Simulation summary

Within PBEsol, ordered Zn$_{0.5}$Hg$_{0.5}$Se$_{0.25}$S$_{0.75}$ in P1 is found to have a heat of formation of -0.40 eV atom⁻¹.

In$_{2}$AsN in P4/mmm (at 4 GPa) was studied in PBEsol, where its mean atomic volume equals 17.3 Å^3/atom.

HfLi$_{2}$Cl$_{6}$ in R-3 was studied in mBEEF (remark: doubtful: it includes the strain energy of another functional's geometry), where its heat of formation equals -2.09 eV atom⁻¹.

Within PBEsol, AgInGa4S4Se4 in P-42m is found to have a theoretical energy band gap of 0.33 eV.

Al2NP in Pmc21 was studied in r2SCAN+D3(BJ), where its hole conductivity effective mass (directional harmonic mean) equals 0.445 m_0.

Within PBEsol, Mg$_{2}$CaNAs in P4/mmm is found to have a minimum optical phonon frequency ω$_{min}$ at the Γ point (imaginary modes negative) of -60.27 cm-1.

ScYNaKTe$_{4}$ in P2/m was studied in PET-MAD-S 1.6+D3(BJ) (machine-learned potential), where its G$_{Hill}$ equals 20.64 GPa, its polycrystalline Young's modulus (Hill) equals 51.28 GPa, its ω$_{max}$(Γ) of the simulation cell equals 228.1 cm-1, its formation energy referenced to the P2/m phases of K$_{2}$YScTe$_{4}$ and Na$_{2}$YScTe$_{4}$ equals 26.47 meV/atom, its Poisson's ratio (Voigt–Reuss–Hill average) equals 0.242 and its longitudinal sound speed in the polycrystalline material equals 3.621 km/s.

Pd$_{2}$MgAs in Fm-3m was studied in PET-OMAD-S (machine-learned potential), where its bulk modulus K equals 122 GPa.

Within r2SCAN, AlNb$_{3}$C$_{2}$ in P6$_{3}$/mmc is found to have a density of states N(E) averaged over approximately E$_{F}$ ± 0.4 eV of 0.264 states/eV per atom.

Within r2SCAN, Y$_{3}$LaO$_{8}$ in Cm is found to have a mean atomic volume of 13.4 Å^3/atom.

ordered Cs$_{1.5}$K$_{0.5}$AuAs$_{0.5}$P$_{0.5}$ in Pm was studied in PBEsol, where its mean atomic volume equals 32.9 Å^3/atom.

Within PBEsol, AuY in P6$_{3}$/mmc is found to have a density of states N(E) averaged over approximately E$_{F}$ ± 0.2 eV of 0.627 states/eV per atom.

ordered Zn$_{0.5}$Hg$_{0.5}$Se$_{0.25}$Te$_{0.75}$ in P3m1 was studied in HSE06, where its theoretical energy band gap equals 0.38 eV.

Within HISS, NaCl-type GaTe (+6.75% [001]/[110] shear strain) (remark: doubtful) is found to have an energy relative to the unstrained structure of 1.128 meV/atom.

Within PBEsol, GeS2 in I-42d (-1.2% uniaxial strain along [110]) is found to have a theoretical lowest direct band-gap energy E$_{dir}$ of 2.564 eV.

Nb$_{3}$W$_{2}$C$_{5}$ in P-6m2 was studied in MACE-MPA-0 (machine-learned potential), where its heat of formation equals -0.19 eV atom⁻¹.

GaBP$_{2}$ in P3m1 ((0001) biaxial strain, ε = +3%) was studied in PBEsol, where its energy relative to the unstrained structure equals 20.98 meV/atom and its mean biaxial stress (tension positive) equals 6.837 GPa.

Within HSE06, NaRb$_{2}$AsCl$_{6}$ in Fm-3m is found to have a crystallographic density D$_{x}$ of 2.799 g cm⁻³, a mean nearest-neighbour (NN) spacing of 2.752 Å, a lattice parameter along the a axis of 10.46 Å and an average nearest-neighbor distance at the 6-coordinate As site of 2.482 Å.

Within PET-OMat-S (machine-learned potential), Cu$_{8}$Pt$_{3}$Ni in P-3m1 is found to have a heat of formation of -0.09 eV atom⁻¹.

Within r2SCAN, AgNiY$_{2}$ in Amm2 (+4.5% [001]/[100] shear strain) is found to have a theoretical energy band gap of 0.00 eV.

Within PET-OMat-S (machine-learned potential), Al$_{3}$RhRu$_{4}$Ti$_{2}$ in P4mm is found to have a C44 of 88.50 GPa, a Poisson's ratio (Voigt–Reuss–Hill average) of 0.283, a longitudinal sound speed in the polycrystalline material of 6.380 km/s, a polycrystalline shear wave velocity of 3.507 km/s and a Debye temperature (elastic) of 482.6 K.

Within r2SCAN, Al$_{3}$La in Pmmn is found to have a heat of formation of -0.43 eV atom⁻¹. When Al3La (P63/mmc) is measured, the formation enthalpy is -176 kJ/mol (powder, direct calorimetry).

Within LDA, AlIn3P3Sb in Pm (remark: doubtful: the gap is so narrow that the bands may be crossed or inverted) is found to have a theoretical energy band gap of 0.04 eV.

Within r2SCAN, Ag$_{3}$SO$_{4}$F in P-43m (remark: without LO-TO splitting) is found to have a highest Γ-point phonon frequency of 1053 cm-1.